## bismuth selenoiodide (No. 186)
HSE06+D3(BJ) results
mean atomic volume: 33 A^3/atom
lab value: BiSeI (Pnma): volume 32.34 Å³/atom (293 K, diffraction)

## MgCdTe₂ (No. 187), SL with (m, n) = (4, 4)
DFT (r2SCAN) results
mean atomic volume: 27 A^3/atom

## IrSeF (No. 156)
HSE06+D3 results
mean atomic volume: 17 A^3/atom

## BaMgCoGa2 (P4/mmm)
DFT (PBEsol) results
mean atomic volume: 21 A^3/atom

## BaAu3Ga (I4mm)
DFT (PBEsol) results
mean atomic volume: 23 A^3/atom

## InSnBi (P3m1)
DFT (PBEsol) results
mean atomic volume: 28 A^3/atom

## RbKBa2P2 (P-4m2), 1 + 1 superlattice
PET-OMat-S (machine-learned potential) results
mean atomic volume: 39 A^3/atom

## NaLiCa₂Cl₆ (No. 146), SL with (m, n) = (2, 2)
DFT (r2SCAN) results
mean atomic volume: 25 A^3/atom

## BaSrSe4Te2 (P-4), 1 + 1 superlattice
DFT (PBEsol) results
mean atomic volume: 27 A^3/atom

## ZrTiS2 (Pmmn), 2 + 2 superlattice
DFT (r2SCAN) results
mean atomic volume: 16 A^3/atom

## monoclinic cobalt monogermanide
DFT (r2SCAN) results
mean atomic volume: 13 A^3/atom

## ScTiAu₂ (No. 25), SL with (m, n) = (3, 3)
DFT (r2SCAN) results
remark: doubtful
mean atomic volume: 18 A^3/atom

## ZrNbC (P3m1), 3 + 3 superlattice
SCAN+rVV10 results
mean atomic volume: 15 A^3/atom

## CaLaTeSe (No. 99), SL with (m, n) = (2, 2)
hybrid DFT (HSE06) results
mean atomic volume: 30 A^3/atom

## RbAlAsH (No. 160)
hybrid DFT (HSE06) results
mean atomic volume: 23 A^3/atom

## SiSn (F-43m)
vdW-DF-C09 results
mean atomic volume: 28 A^3/atom

## CaMnO₂ (No. 123), SL with (m, n) = (1, 1)
SevenNet-0 (machine-learned potential) results
remark: not the ground state
mean atomic volume: 13 A^3/atom

## CrHfC₂ (No. 141)
DFT (LDA) results
remark: doubtful
mean atomic volume: 10 A^3/atom

## FeB-type titanium monosilicide
MACE-MPA-0 (machine-learned potential) results
mean atomic volume: 15 A^3/atom

## CsSbTe₂ (No. 160)
PET-OMat-S (machine-learned potential) results
mean atomic volume: 41 A^3/atom

## TaNbCo₆ (No. 123), SL with (m, n) = (1, 1)
DFT (PBEsol) results
mean atomic volume: 12 A^3/atom

## Al₂SeS (No. 65), SL with (m, n) = (1, 1)
PET-OMAD-S (machine-learned potential) results
mean atomic volume: 18 A^3/atom

## Cu₃AsSe₄ (No. 215)
DFT (r2SCAN) results
mean atomic volume: 21 A^3/atom

## Mo₃W₃Si₂ (No. 148), SL with (m, n) = (2, 2)
hybrid DFT (HSE06) results
mean atomic volume: 15 A^3/atom

## HfZrGe2 (P21/m), 4 + 4 superlattice
hybrid DFT (HSE06) results
mean atomic volume: 18 A^3/atom

## Nb₄Cr₂IrRh (No. 123), SL with (m, n) = (1, 1)
MACE-MPA-0 (machine-learned potential) results
mean atomic volume: 16 A^3/atom

## Ti2TaWMo2Co2 (Pmm2), 1 + 1 superlattice
MACE-MPA-0 (machine-learned potential) results
mean atomic volume: 15 A^3/atom

## Ir₂SnGe (No. 164), SL with (m, n) = (2, 2)
DFT (PBEsol) results
mean atomic volume: 18 A^3/atom

## Mg4SSe3 (I-42m)
DFT (PBEsol) results
mean atomic volume: 25 A^3/atom

## Rb2SrCaP2 (P-4m2)
DFT (r2SCAN) results
mean atomic volume: 35 A^3/atom

## Sc₆AsPS₄ (No. 59), SL with (m, n) = (2, 2)
DFT (PBEsol) results
mean atomic volume: 18 A^3/atom

## PNBr₂ (No. 36)
HSE06+D3 results
mean atomic volume: 29 A^3/atom
lab value: PNBr2 (Pnma): volume 26.63 Å³/atom (diffraction)